DFT results

cubic C1 W1 (space group Pm$\bar{3}$m) was studied in r2SCAN, where its mean atomic volume equals 12.4 Å³/atom. As measured, C1 W1 (P-6m2) has a volume of 10.38 Å³/atom (diffraction).
Cs3YF6 (space group R-3) was studied in HSE06, where its calculated bandgap equals 8.22 eV.
CsCrBr3 (space group P63/mmc) was studied in r²SCAN+rVV10, where its mean atomic volume equals 30.1 Å³/atom. In the lab, CsCrBr3 (P63mc) shows a volume of 32.44 Å³/atom (diffraction).
rhombohedral Na1 O3 Ru1 (space group R$\bar{3}$c) was studied in r2SCAN, where its site magnetic moment (max.) equals 1.29 μ_B and its saturation magnetization equals 0.00 T.
Within PBE, Cs2Pt3S4 (space group Fmmm) is found to have a mean atomic volume of 28.7 Å³/atom. When it is measured, the volume is 26.22 Å³/atom (diffraction).
antifluorite Rb$_2$O (start: HSE06) was studied in GW (G0W0 from HSE06), where its calculated bandgap equals 3.61 eV.
Within PBE0, trigonal F6 Hg1 Lu1 Na1 (space group P$\bar{3}$) is found to have a calculated bandgap of 6.16 eV.
Within HSE06, monoclinic Be2 F5 Na1 (space group Cc) is found to have a calculated bandgap of 9.35 eV.
cubic Np1 Ru2 Si1 (space group Fm$\bar{3}$m) was studied in r2SCAN, where its theoretical density equals 12.11 g/cm³, its formation energy ΔE$_{cp}$ relative to the most competing phases equals 210 meV atom⁻¹, its cohesive energy E$_c$ equals 5.84 eV/atom and its density of states at the Fermi energy equals 0.38 per eV per atom.
cubic Cu1 Ir1 Zr2 (space group Fm$\bar{3}$m) was studied in r2SCAN, where its mean atomic volume equals 17.6 Å³/atom.
Within r²SCAN+rVV10, cubic I6 In1 Li1 Rb2 (space group Fm$\bar{3}$m) is found to have a theoretical density of 4.40 g/cm³, a formation energy ΔE$_{cp}$ relative to the most competing phases of 55 meV atom⁻¹ and a cohesive energy E$_c$ of 2.62 eV/atom.
tetragonal F5 Rb1 Tc1 (space group P4/mmm) was studied in r²SCAN+rVV10, where its site magnetic moment (max.) equals 1.66 μ_B, its saturation magnetization equals 0.00 T and its E(lowest non-FM order) − E(FM) equals -48 meV per magnetic atom.
Within r²SCAN+D4, monoclinic Br2 C4 N2 O4 S1 (space group C2/c) is found to have a theoretical density of 2.55 g/cm³ and a formation energy ΔE$_{cp}$ relative to the most competing phases of 728 meV atom⁻¹.
Within r2SCAN, CsMnCrS2 (space group Cccm) is found to have a net magnetization of 0.00 μ_B/atom.
Within r²SCAN+rVV10, Gd2Mn2Cl (space group P63/mmc) is found to have a modulus of elasticity in shear of 29.7 GPa and a Young's modulus E of 74 GPa.
Within r²SCAN+U, CsCo2F7 (space group Pmma) is found to have a site magnetic moment (max.) of 3.08 μ_B, a saturation magnetization of 0.00 T and an E(lowest non-FM order) − E(FM) of -152 meV per magnetic atom.